Simulation summary

Compound	Symmetry	Case	Theory	E_vac − E_CBM [eV]	experiment
Sn2HfS2Se4	C2/m, No. 12	two-dimensional (2D) nanosheet, 2 layers	rVV10	5.8	-
NaHClBr	Cm	(010) surface, 8.8 Å film	r2SCAN meta-GGA	1.7	-
(110)-oriented Cu2O3 surface	Fdd2, No. 43	3.7 Å film	r2SCAN meta-GGA	6.6	-
(11-20)-oriented CuKTe surface	P63/mmc, No. 194	6.6 Å film	HSE12s	2.3	-
(0001)-oriented rhombohedral DyOF surface	-	6.3 Å film	r2SCAN meta-GGA	4.3	-
BiSeI	P21/m	sheet, 2 layers	DFT-LDA	4.9	BiSeI (Pnma): electron affinity 4.1 eV (film, UPS ionisation energy minus the measured optical gap)
In3Al2N2P3	Imm2	(100) surface, 7.5 Å film	GGA-PBEsol	4.4	-
(100)-oriented Al6P5Sb surface	C2, No. 5	17.7 Å film	HSE06 hybrid DFT	4.3	-
Rb2NaLaF6	I4/m	(100) surface, 6.3 Å film	HISS	1.1	-
Pb4SnSe5	C2/m	(100) surface, 12.4 Å film	r²SCAN-L	3.6	-
Zn4CdMgO6	-	(100) slab, about 13 Å thick ({001} on the underlying tetragonal axes), with Sn for the outermost Zn	HSE06 hybrid DFT	3.6	-
ZnBaP	-	(010) slab, about 12 Å thick (on the ordered crystal's own axes), with Hg for the outermost Zn	HSE06 hybrid DFT	3.0	-